tetragonal CdSnPbSe3 (I4mm)
functional: PET-OMAD-S (machine-learned potential)
volume: 25.8 Å³/atom

tetragonal InAu2 (I4/mmm)
functional: r²SCAN
volume: 19.4 Å³/atom

2H-WSSe (P63mc)
functional: LDA
volume: 18.3 Å³/atom

trigonal ZnHg2Mg3Se6 (P3m1)
functional: PET-OMAD-S (machine-learned potential)
volume: 26.4 Å³/atom

trigonal AlYN2 (P3m1)
functional: SevenNet-l3i5+D3(BJ) (machine-learned potential)
volume: 14.2 Å³/atom

orthorhombic ordered WS1.5Se0.5 (Pmm2), +2% [001] uniaxial strain
functional: PET-OMAD-S+D3(BJ) (machine-learned potential)
volume: 17.3 Å³/atom

tetragonal nickel oxide (P42/mmc)
functional: PET-OMAD-S (machine-learned potential)
volume: 9.5 Å³/atom
experimental value: NiO (Fm-3m): volume 9.12 Å³/atom (diffraction)

trigonal PbGe7 (P3m1), at a pressure of 2 GPa
functional: PET-OMAD-S (machine-learned potential)
volume: 24.0 Å³/atom

tetragonal VMoN2 (P4/mmm)
functional: GGA-PBEsol
volume: 9.2 Å³/atom

Pb3SnRu2O9 (P4/mmm), -1% biaxial strain in the (100) plane
functional: PET-OMat-S (machine-learned potential)
volume: 13.0 Å³/atom

rhombohedral ordered Cs0.5K0.5Cl (R-3m), at a pressure of 6 GPa
functional: LDA
volume: 27.1 Å³/atom

monoclinic SnGeSiS6 (Cc), at a pressure of 2 GPa
functional: LDA
volume: 21.1 Å³/atom